Calculated properties

AgLaO2 in R-3m
functional: HSE06
wavenumber of the lowest-lying optical phonon at the Brillouin zone centre (negative if imaginary): 84.94 1/cm

Sb2Te5 in Fdd2, no. 43
functional: r2SCAN
electron effective mass: 0.26 m₀

tin bismuth niobium oxide (Sn2BiNbO6) in R3, no. 146
functional: rVV10
bulk elastic modulus: 41 GPa

tin titanium oxide (Sn2TiO4) in P-3m1, no. 164
functional: HSE06
cell volume per atom: 17.0 Å³/atom

CdZn2Te3 in P31m
functional: r2SCAN
remark: without LO-TO splitting
highest optical phonon frequency at Γ: 181 1/cm

B1 OZn, uniaxial strain ∥ [001]: -0.5%
functional: PET-OMat-S (machine-learned potential)
remark: without LO-TO splitting
highest optical phonon frequency at Γ: 228 1/cm
lab value: unstrained OZn (P63mc): highest zone-centre phonon = 551.7 cm⁻¹ (single crystal, 10 K, inelastic neutron scattering)

magnesium indium gallium oxide (Mg2In3GaO8) in R-3m, no. 166
functional: r2SCAN
lattice parameter a: 6.253 Å
lattice parameter c: 15.11 Å
mass density: 5.753 g/cc
nearest-neighbor distance averaged over all atoms: 2.043 Å
minimum distance from O to its nearest neighbors: 1.963 Å
maximum distance from O to its first-shell neighbors: 2.178 Å

strontium calcium nitride (SrCaN4) in C2, no. 5, uniaxial strain ∥ [010]: -1%
functional: MACE-MPA-0 (machine-learned potential)
remark: without LO-TO splitting
highest optical phonon frequency at Γ: 1480 1/cm

Al2Ga2InP3Sb2 in Cm, no. 8
functional: PBEsol
cell volume per atom: 24.2 Å³/atom

C2GeHf4Zn in P-6m2, no. 187
functional: r2SCAN+SOC
calculated band gap: 0.00 eV

As4SSe2 in R-3m, no. 166, pressurized to 1.5 GPa
functional: r2SCAN+D3(BJ)
cell volume per atom: 21.4 Å³/atom

rubidium gold copper selenide (Rb2AuCuSe2) in C2/m, no. 12
functional: PBEsol
wavenumber of the lowest-lying optical phonon at the Brillouin zone centre (negative if imaginary): 24.40 1/cm
average electronic part of the relative permittivity: 5.130
mean long-wavelength refractive index: 2.265